With PET-MAD-S 1.6 (machine-learned potential), we obtain for fluorite-type cobalt disilicide (Fm-3m) a volume of 12 Å³/atom. In experiments on it, the volume is 12.87 Å³/atom (diffraction).